| compound | symmetry | case | method | remark | result | observed |
|---|---|---|---|---|---|---|
| Co4Pt6Ni2CuAu3 | P1 | - | HISS | - | calculated E_gap 0.0 eV | - |
| In3Se4 | R-3m | at 2 GPa | r2SCAN | - | calculated E_gap 0.0 eV | In3Se4 (phase not stated): optical gap 0.55 eV (approximate, self-doped n-type) |
| hcp ruthenium metal | - | - | PBEsol | - | softest optical mode frequency at q = 0 (negative if unstable) 196.3 cm⁻¹ | - |
| Ir5Au | P4/mmm | - | PBEsol | - | bulk modulus B0 329 GPa | - |
| Si3GeC2 | Cmc21 | +0.5% uniaxial strain along [100] | HSE06 | - | calculated E_gap 1.8 eV | - |
| BaTaO3 | Pm-3m | - | TM | - | calculated E_gap 0.0 eV | - |
| C6H8FNS2 | P41 | - | SevenNet-0+D3(BJ) (machine-learned potential) | - | ΔHf -0.2 eV per atom | - |
| RhNi7 | Fm-3m | - | r2SCAN-L | - | DOS within ~0.2 eV of EF 1.409 states/eV per atom; electron spin polarization in an energy window around EF -70.98 %; largest on-site spin moment 0.803 μB | - |
| trigonal Se | P3121 | - | MACE-MPA-0+D3(BJ) (machine-learned potential) | - | atomic volume 29 A^3/atom | volume 26.10 Å³/atom (diffraction) |
| Ba6ZnAu | I4/mmm | - | PET-MAD-S 1.6 (machine-learned potential) | - | atomic volume 47 A^3/atom | - |
| MnAl2 | P4/mmm | on the lattice of MnGa2 | PET-OMat-S (machine-learned potential) | - | stiffness matrix element C44 61.43 GPa; polycrystalline Poisson's ratio ν (Hill average) 0.222; longitudinal wave velocity of the polycrystalline aggregate 6.998 km/s; isotropic aggregate VS 4.185 km/s; Debye temperature (elastic) 545.8 K | - |
| Cu2HgZrS2Te2 | C2 | -1.5% uniaxial strain along [001] | HSE06 | - | longest S bond length in the first coordination shell 2.645 Å; average lateral strain 0.621 % | - |
| In3Ga5Sb5As3 | Pmm2 | - | PET-MAD-S 1.6 (machine-learned potential) | - | ΔHf -0.3 eV per atom | - |
| Mn4CuC2As | P-6m2 | - | r2SCAN | - | atomic volume 11 A^3/atom | - |
| C5H6N2O5 | P-1 | at 4 GPa | HSE06+D3 | - | atomic volume 8 A^3/atom | C5H6N2O5 (P-1) at ambient pressure: volume 9.51 Å³/atom (298 K, diffraction) |
| C2H6Hg2O6S2 | C2/c | at 4.5 GPa | MS0 | doubtful | harmonic mean of the directional hole effective masses 1.923 m_e | - |
| chromium orthovanadate | C2/m | - | r2SCAN | - | atomic volume 11 A^3/atom | CrVO4 (Cmcm): volume 11.38 Å³/atom (diffraction) |
| TiNi2Zn | P4/mmm | - | HSEsol | - | Debye temperature (elastic) 359.9 K | - |
| RuNiPtIn | F-43m | - | WC | - | net magnetic moment μ 0.3 Bohr magnetons per atom | - |
| Mg3Pt3Cu2 | Immm | - | PET-OMat-S (machine-learned potential) | - | atomic volume 15 A^3/atom | - |
| Ca2VO4 | I-42d | spins ferromagnetic | HSE06 | - | calculated E_gap 2.4 eV | - |
| CuAuAl2Se4 | I-4 | at 2 GPa | PBEsol | - | calculated E_gap 0.6 eV | - |
| CdAt2 | R-3m | - | LDA | - | conduction-band effective mass 0.10 m_e | - |
| TiCo2Sn | P4/mmm | - | r2SCAN | - | unit-cell parameter a 3.098 Å; cell length c 5.942 Å; density 8.285 g/cm^3; average nearest-neighbour interatomic distance 2.616 Å; min. Ti–1NN distance 2.583 Å; longest Ti bond length in the first coordination shell 2.583 Å | TiCo2Sn (AlCu2Mn type, Fm-3m): density 8.49 g/cm³ (X-ray density) |
| Ta2Mn3Al | P4/mmm | -1.2% biaxial strain in the (110) plane | rMS-RPBEl | - | atomic volume 13 A^3/atom | - |
| Zn3GeS4 | Pmm2 | - | AM05 | doubtful: it includes the strain energy of another functional's geometry | ΔHf -0.5 eV per atom | - |
| NaNdO2 | R-3m | at 3 GPa | PBEsol | - | net magnetic moment μ 0.8 Bohr magnetons per atom | - |
| Ag2HgSiSe2Te2 | Pm | -3.6% uniaxial strain along [001] | r2SCAN | - | longest Si bond length in the first coordination shell 2.551 Å; average lateral strain 1.307 % | - |
| L12 AgCu3 | - | - | SevenNet-l3i5 (machine-learned potential) | - | longitudinal wave velocity of the polycrystalline aggregate 4.373 km/s; isotropic aggregate VS 1.995 km/s; Debye temperature (elastic) 281.8 K | - |
| Mg4ZnHgAs4 | P3m1 | -4.5% uniaxial strain along [0001] | PBEsol | - | median optical transition energy 2.869 eV; strain energy 11.77 meV per atom; longitudinal stress in uniaxial tension (+) or compression (−) -3.922 GPa | - |
| Mg7In | P-6m2 | - | PBEsol | - | ΔHf 0.0 eV per atom | - |
| C20H28I2O4 | P21/c | - | HSE06+D3(BJ) | doubtful | harmonic mean of the directional hole effective masses 4.945 m_e | - |